First-principles data

crystal; space group; method; result; experiment
orthorhombic Rb2BaHg2F4; #65; r2SCAN+rVV10; magnetic moment 0.00 Bohr magnetons per atom; -
orthorhombic BOF; #29; DFT-r2SCAN; ΔHf -2.76 eV/atom; B3O3F3 (phase not stated): formation enthalpy -2454 kJ/mol (298.15 K, solution calorimetry)
Sr3Cu2Sc2O5S2; I4/mmm; DFT-r2SCAN; "high-frequency dielectric constant 5.10; min. optical phonon freq. 37 cm⁻¹; highest phonon frequency at Γ with the non-analytical term correction 805 cm⁻¹"; -
orthorhombic K2TeSe2; #71; r2SCAN+rVV10; average volume per atom 30.4 A^3/atom; -
chalcopyrite CuAlSe2; -; QSGW; minimum direct band gap (QSGW) 2.92 eV; band gap 2.67 eV (chalcopyrite)
antiferrodistortive SrTiO3; -; DFT-HSE06; calculated Eg 3.39 eV; band gap 3.26 eV (perovskite, single crystal, 3 K, optical absorption)
tetragonal LiOH; #129; r2SCAN+rVV10; ΔHf -1.66 eV/atom; formation enthalpy -487.2 kJ/mol (tetragonal, 298 K)
trigonal LiAcMo3O8; #156; r2SCAN+U; average volume per atom 12.8 A^3/atom; -
TaO2Cl; Cmcm; DFT-r2SCAN; average volume per atom 18.6 A^3/atom; -
Hf5Si3N; P63/mcm; PBEsol, Reuss's bound at 300 K; PBEsol Reuss bulk modulus KR at 300 K 168.3 GPa; -
hexagonal Mg2In; #189; anisotropic Eliashberg theory in PBEsol; superconducting transition temperature from anisotropic Eliashberg theory 0.3 K; superconducting temperature 3.2 K
perovskite BaZrS3; #62; r2SCAN+rVV10; magnetic moment 0.00 Bohr magnetons per atom; -
rhombohedral Zr4CdC3; #166; DFT-r2SCAN; "density ρ 6.79 g cm⁻³; decomposition energy ΔEd (compound minus competing phases) -9 meV per atom; cohesive energy of the solid 6.68 eV/atom; electronic density of states at the Fermi level N(EF) 0.34 per eV per atom"; -
tetragonal Li2HgCl4; #121; r2SCAN+rVV10; ΔHf -1.52 eV/atom; -
hexagonal In3Nb2MoS6; #189; rev-vdW-DF2; average volume per atom 20.7 A^3/atom; -
orthorhombic ZrSnTe4; #36; DFT-HSE06; calculated Eg 0.62 eV; -
trigonal Cs2Na4WO6; #164; DFT-r2SCAN; magnetic moment 0.00 Bohr magnetons per atom; -
Ge2SeS; R3m; optB86b-vdW; magnetic moment 0.00 Bohr magnetons per atom; -
tetragonal SrIn3Pb; #119; DFT-PBEsol; "density ρ 7.01 g cm⁻³; electronic density of states at the Fermi level N(EF) 0.35 per eV per atom"; -
BaSbSe2I; P212121; DD-r2SCANH with spin-orbit coupling; calculated Eg 2.20 eV; -
orthorhombic KLiHfS3; #63; r2SCAN+rVV10; magnetic moment 0.00 Bohr magnetons per atom; -
YZn2Ga6P8; R-3m; DFT-r2SCAN; "density ρ 4.29 g cm⁻³; cohesive energy of the solid 3.61 eV/atom; electronic density of states at the Fermi level N(EF) 0.136 per eV per atom"; -
cubic Mn2Ga2O7; #227; r2SCAN+U; "maximum local magnetic moment 2.61 Bohr magnetons; net magnetization 0.67 T; ferromagnetic stabilization energy relative to the lowest competing magnetic order 17 meV per magnetic atom"; -
monoclinic NiFeP2S2; #14; DFT-r2SCAN; ΔHf -0.39 eV/atom; -